Computed values

compound & symmetry & case & measured & method & remark & result \\
\hline
GeSiCSn & P3m1 & - & - & GGA-PBEsol & - & lattice parameter a 3.687 Å; length of lattice vector c 18.68 Å \\
Al$_3$P$_2$As & I$\bar{4}$m2 & (100) slab, 9.9 Å film & - & HSE06@PBE & - & E$_{vac}$ − E$_{CBM}$ 4.39 eV \\
Fe$_2$AsI & - & atomically thin sheet & - & DFT-LDA & - & density of states N(E) averaged over approximately E$_F$ ± 0.4 eV 0.665 states/eV per atom; DOS spin polarization near E$_F$ -1.75 %; highest spin moment of any atom 2.507 μ_B \\
BiSbSeTe$_2$ & P2$_1$/m & atomically thin sheet, 1 layer & - & MACE-MPA-0+D3(BJ) (machine-learned potential) & - & formation energy from the elements -0.19 eV atom⁻¹ \\
HfSnSSe$_3$ & P3m1 & neutral Se vacancy defect (VSe) (site 2 of 3), 24-atom cell, from the pure elements & - & PET-OMat-S+D3(BJ) (machine-learned potential) & - & defect formation enthalpy ΔH$_f$ 1.52 eV \\
bismuth fluoride BiF$_3$ & Pm$\bar{3}$m & - & BiF3 (Fm-3m): volume 12.10 Å³/atom (295 K, diffraction) & r²SCAN & - & mean atomic volume 23.2 Å³/atom \\
Ga$_2$CS & R3m & (11$\bar{2}$0) slab, 3.5 Å film & - & GGA-PBE & - & ionization energy 5.44 eV \\
TiNbC2 & P4/mmm & - & - & GGA-PBEsol & - & formation energy from the elements -0.81 eV atom⁻¹ \\
niobium oxide NbO & - & slab model of the (110) surface, about 8 Å thick, with Ru for the outermost Nb & - & GGA-PBE & - & density of states N(E) averaged over approximately E$_F$ ± 0.2 eV 0.703 states/eV per atom \\
ordered Si$_{0.5}$Sn$_{0.5}$ & Pmm2 & (100) slab, 14.9 Å film, hydrogen-capped & - & GGA-PBE & - & surface energy γ relative to the bulk crystal and gas-phase H$_2$ 0.188 J/m² \\
MgSiN$_2$ & - & slab model of the (110) surface, about 10 Å thick (on the ordered crystal's own axes), with Ge for the outermost Mg & - & HSE06@PBE & - & E$_{vac}$ − E$_{CBM}$ 2.87 eV \\
lithium nickel oxide LiNiO$_2$ & C2/m & - & - & GGA-PBE & - & closest atom–atom distance 1.908 Å \\
titanium nitride TiN & - & Bi at the Ti position (BiTi), 1 in 16 & - & GGA-PBEsol & - & density of states N(E) averaged over approximately E$_F$ ± 0.4 eV 0.379 states/eV per atom \\
Hf2Sn2Se3S5 & Cm & - & - & PBE+D3(BJ) & - & mean interlayer distance 5.872 Å \\
iron boride Fe$_4$B$_3$ & C2/c & (001) slab, 3.7 Å film & - & GGA-PBE & - & surface energy σ 3.31 J/m² \\
Tl$_3$AsSeS$_2$ & Cm & - & - & r²SCAN & doubtful & mean high-frequency relative permittivity 8.792; zero-frequency electronic refractive index (directional average) 2.965 \\
wurtzite BeTe & - & (11$\bar{2}$0) slab, 12.0 Å film & - & GGA-PBE & - & surface energy σ 0.37 J/m² \\
ordered GaAs$_{0.25}$Sb$_{0.75}$ & Cm & (010) slab, 8.5 Å film & bulk GaAs0.25Sb0.75 (alloy, F-43m): band gap 0.68 eV (polycrystal, 300 K, optical) & GGA-PBEsol & - & calculated VBM–CBM gap 0.63 eV \\
hafnium zirconium niobium oxide HfZrNb$_2$O$_8$ & I$\bar{4}$2m & - & - & WC & doubtful & density of states N(E) averaged over approximately E$_F$ ± 0.4 eV 0.509 states/eV per atom \\
ZnCdAl4O8 & F-43m & neutral Al vacancy, 28-atom cell, from the pure elements & - & SevenNet-0 (machine-learned potential) & - & defect formation enthalpy ΔH$_f$ 10.91 eV \\
BaPbAlTaO$_6$ & F$\bar{4}$3m & - & - & GGA-PBEsol & - & mean atomic volume 12.3 Å³/atom \\
Ga$_2$Al$_2$SiO$_8$ & Cm & N at the O position (NO) (next to 2 Al and 1 Si), 12.5% N & - & r²SCAN & - & total spin magnetic moment of the cell 1 μ_B; highest spin moment of any atom 0.572 μ_B \\
TaTi3Se8 & P-3m1 & neutral Se vacancy (site 2 of 4), 36-atom cell, from the pure elements & - & PBE+D3(BJ) & - & defect formation enthalpy ΔH$_f$ 2.42 eV \\
cadmium zinc telluride Cd$_2$ZnTe$_3$ & I$\bar{4}$m2 & (100) slab, 4.6 Å film & - & PET-MAD-S 1.6+D3(BJ) (machine-learned potential) & - & surface energy σ 0.35 J/m² \\
CaLi$_2$ intermetallic & I4/mmm & (100) slab, 9.5 Å film & - & GGA-PBE & - & work function φ 2.99 eV \\
SnSiS$_2$Se$_2$ & P1 & - & - & MACE-MPA-0 (machine-learned potential) & - & bulk modulus K 16 GPa \\
Be$_3$ZnS$_2$Te$_2$ & R3m & - & - & r²SCAN & - & Debye temperature from elastic constants 388.9 K \\
Sr4CuCoN4 & C2/m & - & - & r²SCAN & doubtful & formation energy from the elements -0.63 eV atom⁻¹ \\
HfSSe & P3m1 & sheet, 3 layers & - & HSE & doubtful & E$_{vac}$ − E$_{CBM}$ 4.91 eV \\
HfTiAs2Br2 & Pm & sheet, 1 layer & - & rVV10 & doubtful & ionization energy 5.04 eV \\
GeSi$_2$ & P3m1 & (11$\bar{2}$0) slab, 7.8 Å film, hydrogen-capped & - & HSE & - & calculated VBM–CBM gap 1.85 eV \\
Si$_4$GeC$_3$ & Cm & neutral antisite Si on the Ge sublattice (SiGe), 32-atom cell & - & GGA-PBE & - & density of states N(E) averaged over approximately E$_F$ ± 0.4 eV 0.122 states/eV per atom \\